First-principles data

LDA run on strontium peroxide (Immm, no. 71) finished: atomic volume = 14.4 Å3/atom; vs lab value: SrO2 (I4/mmm): volume = 13.76 Å³/atom (diffraction)
r²SCAN run on copper indium oxide (C2/m, no. 12) finished: incompressibility = 140 GPa
GGA-PBEsol run on CaZr2Ir2 (I4/mmm, no. 139) finished: elastic stiffness coefficient c33 = 197.5 GPa, elastic stiffness coefficient c44 = 29.01 GPa, Voigt-Reuss-Hill Poisson ratio ν_VRH = 0.376, polycrystalline longitudinal sound velocity = 4.341 km/s, isotropic aggregate VS = 1.933 km/s, θD from elastic constants = 232.1 K
rMS-RPBEl run on Mg2AuNi (P4/mmm, no. 123) finished: ΔHf = -0.35 eV atom⁻¹
evGW@r²SCAN run on SbN9 (R-3, no. 148) finished: theoretical band gap = 5.32 eV
GGA-PBEsol run on CaGaAlSe2S2 (P2_1, no. 4), +1.6% biaxial strain in the (010) plane finished: atomic volume = 24.6 Å3/atom
HSE06 run on Ti3Cu (Immm, no. 71) (remark: doubtful: it relaxed to a cell whose proportions differ from the given one's by over 8%) finished: lowest Γ-point phonon frequency excluding acoustic modes (imaginary reported as negative) = 72.20 cm⁻¹
r²SCAN run on Si5C (P3m1, no. 156), -1.6% biaxial strain in the (0001) plane finished: cell parameter a = 3.540 angstrom, c = 9.039 angstrom, calculated density = 2.580 g cm⁻³, avg. NN distance rNN = 2.117 angstrom, smallest first-neighbour distance of silicon = 1.914 angstrom, d_max from Si to its first coordination shell = 2.342 angstrom